Computed values

DFT-PBEsol gives a B-for-C substitution (BC) in Mo2C (space group Pbcn, no. 60) (25% B substitution) a lattice constant a of 4.713 Å, a lattice constant b of 6.029 Å, a lattice constant c of 5.221 Å, a mean distance from the doped site to its 6 nearest neighbours of 2.139 Å and a change in volume per atom of 1.157 %. DFT-PBEsol predicts that Co2Cu (space group P2/m, no. 10) has a lattice constant a of 4.324 Å, a lattice constant b of 2.454 Å, a lattice constant c of 6.062 Å, a density of 9.367 g/cm³, a mean distance to the nearest neighbour of 2.441 Å and a β of the conventional cell of 91.39 °. DFT-PBEsol predicts that an Al-for-Zn substitution (AlZn) in stannite-type Cu2ZnGeTe4 (1 in every 4 substituted) has a theoretical gap between filled and empty levels of 0.000 eV. PET-OMat-S (machine-learned potential) gives TiVGeSi3 (space group C222, no. 21) a shear modulus (Hill average) of 111.9 GPa and a Young's modulus (Hill average) of 268.7 GPa. DFT-PBE predicts that CoNi4Si10 (space group Immm) has a lattice constant a of 3.837 Å, a lattice constant b of 5.394 Å and a lattice constant c of 19.19 Å. DFT-r2SCAN gives ZrAs2S6 (space group P42/m) a highest zone-centre vibration of the computed cell of 469.8 cm⁻¹. DFT-PBE gives ordered Sn0.75Ge0.25 (space group P-4m2, no. 115) a volume of 33.3 Å³ per atom. DFT-PBE gives the L12 FePd3 (111) surface (6.7-Å-thick slab) a work function of 4.96 eV. DFT-PBE predicts that a (001) film of ScLuO3 (ca. 12 Å thick, in the ordered crystal's own setting) has an ionization potential of 6.07 eV. revPBE gives the CoWP (001) surface (space group Pnma, no. 62) (13.4-Å-thick slab) (remark: doubtful: it includes the strain energy of another functional's geometry) a surface energy of 2.39 J/m². DFT-PBEsol predicts that a neutral Zr antisite on the Se site (ZrSe) (site 4 of 5) in a sheet of Hf2ZrSe5Te (vs. pure elements, 27 atoms/cell) has a formation energy of 4.32 eV. LAK gives a S-for-N substitution (SN) in Hf2CN (space group R-3m, no. 166) (1 in every 7 substituted) a density of states within about 0.4 eV of the Fermi level of 0.222 states/eV per atom. DFT-PBEsol predicts that Sb substituting for Si in CrB-type CaSi (space group Cmcm) (1 in 16) has a substitution energy of -0.09 eV. DFT-PBE predicts that a sheet of GeBi2Te4 (remark: doubtful) has an ionization potential of 4.50 eV. MACE-MPA-0 (machine-learned potential) predicts that the ordered W0.5Mo0.5Ge2 (110) surface (space group Cmme, no. 67) (6.1-Å-thick slab) has a surface energy of 1.66 J/m². PET-MAD-S 1.6 (machine-learned potential) predicts that tetragonal perovskite CsAgF3 (remark: doubtful) has a formation energy of -2.10 eV per atom. PET-OMAD-S (machine-learned potential) predicts that Pb4Sn4S4TeSe3 (space group I4/mmm, no. 139) (remark: doubtful: the cell and its end members may not have kept one structure) has an energy of mixing from PbSnSSe and PbSnSTe in the P4/mmm structure of 0.801 meV/atom. DFT-PBE gives Li4ClF3 (space group Pm-3m, no. 221) (remark: doubtful: the cell and its end members may not have kept one structure) an energy of mixing from LiF and LiCl in the Fm-3m structure of 154.2 meV/atom. DFT-r2SCAN predicts that a Sn-for-Sb substitution (SnSb) (next to 2 Al and 2 Ga) in Ga3AlP2Sb2 (space group Cm, no. 8) (1 in every 8 substituted) (remark: doubtful) has a substitution energy of 1.00 eV. revTPSS gives the W2MoSiGe5 (001) surface (space group C2, no. 5) (6.7-Å-thick slab) a work function of 4.42 eV. HSE06@PBE gives the NaNCO (11-20) surface (space group R3m, no. 160) (5.2-Å-thick slab) a theoretical smallest direct gap of 5.714 eV. PBE+rVV10L predicts that Ta substituting for Nb in WNbSe2Te2 (space group P3m1) (1 in 4) has a density of states within about 0.4 eV of the Fermi level of 0.447 states/eV per atom. DFT-r2SCAN predicts that KMgBi (space group P4/nmm, no. 129) has a lattice constant a of 4.899 Å, a lattice constant c of 8.394 Å, a density of 4.491 g/cm³, a mean distance to the nearest neighbour of 3.217 Å and a shortest distance between two atoms of 2.990 Å. As measured, it has a = 4.881, c = 8.377 Å (295 K, powder X-ray diffraction). DFT-PBE gives the zinc-blende InN (110) surface (8.9-Å-thick slab) an electron affinity of 4.76 eV. Experimentally, InN (P63mc) has an electron affinity of 5.8 eV (approximate value). DFT-PBE gives a neutral N vacancy defect (VN) (next to 3 Ge) in ordered Ge1.5Si1.5N4 (space group P-6, no. 174) (supercell size: 28 atoms) a theoretical gap between filled and empty levels of 0.000 eV. r2SCAN+SOC predicts that LaAgAl3 (space group I4mm) has a density of states within about 0.2 eV of the Fermi level of 0.258 states/eV per atom. DFT-PBE predicts that the alpha-SnS (110) surface (7.6-Å-thick slab) has a surface energy of 0.28 J/m². vdW-DF2 predicts that a (001) film of Cd (thickness ≈ 11 Å, Mn substituted for the outermost Cd) has a net magnetic moment of 1.66 μB per atom. DFT (LDA) gives ordered Sn1.5Ge0.5C (space group P3m1, no. 156) a density of states within about 0.4 eV of the Fermi level of 0.194 states/eV per atom. DFT-PBE gives a sheet of Sb2S3 a lattice constant a of 3.921 Å, a lattice constant b of 6.795 Å, a mean distance to the nearest neighbour of 2.723 Å, a height between the outermost atoms of 6.508 Å and a mean distance from S to its 3 nearest neighbours of 2.755 Å. DFT-HSE06 predicts that Cd2MgZnS3Te (space group Pm) (remark: doubtful: it includes the strain energy of another functional's geometry) has an energy of mixing from Cd2Zn2S3Te and Cd2Mg2S3Te in the Pm structure of -21.02 meV/atom. WC predicts that B2NAs (space group Pm, no. 6) has a density of states within about 0.4 eV of the Fermi level of 0.122 states/eV per atom.